{"compound": "Cu2 Ga1 Sn1 Sr1", "space_group": "Imm2, #44", "system": "constrained to the SrAg2GaSn lattice", "method": "PBEsol", "density of states within about 0.2 eV of the Fermi level [states/eV per atom]": 0.536}
{"compound": "Bi1 Hg4 P2 Rb1", "space_group": "R-3m, #166", "method": "optB86b-vdW", "density of states within about 0.2 eV of the Fermi level [states/eV per atom]": 0.195}
{"compound": "ordered Hf2In0.5Al0.5", "space_group": "P-6m2, #187", "method": "PBEsol", "density of states within about 0.2 eV of the Fermi level [states/eV per atom]": 0.982, "shear modulus (Hill average) [GPa]": 55.81, "Young's modulus (Hill average) [GPa]": 144.6, "elastic constant C11 [GPa]": 198.7, "elastic constant C12 [GPa]": 112.2, "elastic constant C13 [GPa]": 54.16}
{"compound": "Ag5 Sn1", "space_group": "C2, #5", "system": "-3% biaxial strain in (100), no Poisson relaxation", "method": "r2SCAN", "density of states within about 0.2 eV of the Fermi level [states/eV per atom]": 0.262, "energy relative to the unstrained cell [meV/atom]": 23.12, "mean in-plane stress, positive in tension [GPa]": -7.402}
{"compound": "CaRhSn5", "space_group": "P4/mmm", "method": "r2SCAN", "density of states within about 0.2 eV of the Fermi level [states/eV per atom]": 0.326}
{"compound": "Cd1 Pt5", "space_group": "C2/m, #12", "system": "constrained to the Pt5Zn lattice", "method": "r2SCAN", "density of states within about 0.2 eV of the Fermi level [states/eV per atom]": 0.954}
{"compound": "Cu2Ga3", "space_group": "P-3m1", "method": "PBEsol+D3(BJ)", "density of states within about 0.2 eV of the Fermi level [states/eV per atom]": 0.357}
{"compound": "ZrVP", "space_group": "P-62m", "system": "on the lattice of ZrMoP", "method": "AM05", "density of states within about 0.2 eV of the Fermi level [states/eV per atom]": 1.034, "spin polarisation near the Fermi level [%]": -27.74, "largest spin moment on one atom [μB]": 0.649}
{"compound": "S3 Se1 Sn1 Ti1", "space_group": "Pm, #6", "system": "P = 4 GPa", "method": "HSE06+D3(BJ)", "density of states within about 0.2 eV of the Fermi level [states/eV per atom]": 0.063}
{"compound": "Co1 Pd5", "space_group": "P-62m, #189", "method": "LDA", "density of states within about 0.2 eV of the Fermi level [states/eV per atom]": 1.464, "spin polarisation near the Fermi level [%]": -68.04, "largest spin moment on one atom [μB]": 2.098}
{"compound": "Bi1 Ti2 V1", "space_group": "P4/mmm, #123", "method": "LDA", "density of states within about 0.2 eV of the Fermi level [states/eV per atom]": 0.855, "mean Fermi velocity [10⁵ m/s]": 2.980}
{"compound": "Ag1 Cu1 P1 S4", "space_group": "I-4, #82", "system": "-4.5% biaxial strain in (001), no Poisson relaxation", "method": "HSE06", "density of states within about 0.2 eV of the Fermi level [states/eV per atom]": 0.513, "energy relative to the unstrained cell [meV/atom]": 26.22, "mean in-plane stress, positive in tension [GPa]": -4.513}
{"compound": "Pd7 Zn1", "space_group": "Fm-3m, #225", "method": "PBEsol", "density of states within about 0.2 eV of the Fermi level [states/eV per atom]": 1.426, "shear modulus (Hill average) [GPa]": 55.76, "Young's modulus (Hill average) [GPa]": 152.7, "elastic constant C11 [GPa]": 238.8, "elastic constant C12 [GPa]": 173.0, "elastic constant C44 [GPa]": 79.44}
{"compound": "Ga1 In3 N1 Sb3", "space_group": "Pm, #6", "method": "HSEsol", "density of states within about 0.2 eV of the Fermi level [states/eV per atom]": 0.211}
{"compound": "La1 Ni1 O2", "space_group": "P4/mmm, #123", "method": "LDA+U", "density of states within about 0.2 eV of the Fermi level [states/eV per atom]": 0.116, "spin polarisation near the Fermi level [%]": 39.61, "largest spin moment on one atom [μB]": 0.869}
{"compound": "As1 Au1 Sb1", "space_group": "P3m1, #156", "method": "rev-vdW-DF2", "density of states within about 0.2 eV of the Fermi level [states/eV per atom]": 0.496, "shear modulus (Hill average) [GPa]": 30.68, "Young's modulus (Hill average) [GPa]": 81.81, "elastic constant C11 [GPa]": 118.6, "elastic constant C12 [GPa]": 55.36, "elastic constant C13 [GPa]": 70.43}
{"compound": "D03 Fe3Ge", "system": "(110) biaxial strain, ε = +2%", "method": "r2SCAN", "density of states within about 0.2 eV of the Fermi level [states/eV per atom]": 0.744, "mean Fermi velocity [10⁵ m/s]": 3.614, "spin polarisation near the Fermi level [%]": -50.32, "largest spin moment on one atom [μB]": 2.740, "energy relative to the unstrained cell [meV/atom]": 5.041, "mean in-plane stress, positive in tension [GPa]": 2.424, "experiment": "unstrained Fe3Ge (Pm-3m): ordered moment = 2.2 μB (for Fe, magnetization and Mossbauer spectroscopy)"}
{"compound": "Au1 Ca1 Sr2", "space_group": "P4mm, #99", "method": "MS-B86bl", "density of states within about 0.2 eV of the Fermi level [states/eV per atom]": 0.886}
{"compound": "B2 cobalt aluminide", "system": "(111) biaxial strain, ε = +2%", "method": "AM05", "density of states within about 0.2 eV of the Fermi level [states/eV per atom]": 0.530, "mean Fermi velocity [10⁵ m/s]": 2.969, "energy relative to the unstrained cell [meV/atom]": 12.09, "mean in-plane stress, positive in tension [GPa]": 8.365}
{"compound": "C1 Hf2 S1", "space_group": "R-3m, #166", "method": "r2SCAN-L", "density of states within about 0.2 eV of the Fermi level [states/eV per atom]": 0.305, "mean Fermi velocity [10⁵ m/s]": 4.271}
{"compound": "In2 Ti1 Y2", "space_group": "Immm, #71", "method": "LDA (VWN)", "density of states within about 0.2 eV of the Fermi level [states/eV per atom]": 1.207, "spin polarisation near the Fermi level [%]": 10.57, "largest spin moment on one atom [μB]": 0.731}
{"compound": "Al1 Fe2", "space_group": "I4/mcm, #140", "method": "LDA", "density of states within about 0.2 eV of the Fermi level [states/eV per atom]": 0.885, "spin polarisation near the Fermi level [%]": -40.68, "largest spin moment on one atom [μB]": 2.105}
{"compound": "ordered HfSe1.5Te0.5", "space_group": "P3m1, #156", "system": "uniaxial strain ∥ [1-100]: -2.25%", "method": "SOGGA", "density of states within about 0.2 eV of the Fermi level [states/eV per atom]": 0.195}
{"compound": "Al1 Cu1 Ni1", "space_group": "P4mm, #99", "method": "PBEsol+SOC", "density of states within about 0.2 eV of the Fermi level [states/eV per atom]": 0.505}
{"compound": "Mo1 Nb6 Pt1", "space_group": "Pm-3, #200", "method": "BLYP", "density of states within about 0.2 eV of the Fermi level [states/eV per atom]": 1.118}
{"compound": "Nb1 V1 W1", "space_group": "P-3m1, #164", "system": "+3.6% shear, axes [0001] and [1-100]", "method": "HISS", "remark": "doubtful: it relaxed to a cell whose proportions differ from the given one's by over 8%", "density of states within about 0.2 eV of the Fermi level [states/eV per atom]": 0.747, "energy relative to the unstrained cell [meV/atom]": 4.316, "shear stress [GPa]": 2.586}
{"compound": "Al3 Pt1 Ta2", "space_group": "P3m1, #156", "method": "r2SCAN-L", "density of states within about 0.2 eV of the Fermi level [states/eV per atom]": 0.718}
{"compound": "Ag1 La1 Te1", "space_group": "P4/nmm, #129", "system": "uniaxial strain ∥ [100]: +1.5%", "method": "HISS", "density of states within about 0.2 eV of the Fermi level [states/eV per atom]": 0.213, "energy relative to the unstrained cell [meV/atom]": 0.921, "uniaxial stress, positive in tension [GPa]": 0.653}
{"compound": "YZnSn2", "space_group": "P4/nmm", "method": "r2SCAN-L", "density of states within about 0.2 eV of the Fermi level [states/eV per atom]": 0.397}
{"compound": "Ru2 Si1", "space_group": "P-62m, #189", "system": "constrained to the Pd2Si lattice", "method": "r2SCAN", "density of states within about 0.2 eV of the Fermi level [states/eV per atom]": 0.759, "spin polarisation near the Fermi level [%]": -31.00, "largest spin moment on one atom [μB]": 0.800}
{"compound": "Mg1 Pd1 Zn2", "space_group": "I4/mmm, #139", "method": "r2SCAN", "density of states within about 0.2 eV of the Fermi level [states/eV per atom]": 0.208, "mean Fermi velocity [10⁵ m/s]": 10.63, "Drude plasma energy (mean over directions) [eV]": 6.784, "Drude plasma energy (in the basal plane) [eV]": 7.444, "Drude plasma energy (along c) [eV]": 5.218, "resistivity times mean free path, ρλ (mean over directions) [10⁻¹⁶ Ω m²]": 12.38}
{"compound": "IrPtSi", "space_group": "F-43m", "method": "r2SCAN+SOC", "density of states within about 0.2 eV of the Fermi level [states/eV per atom]": 0.297}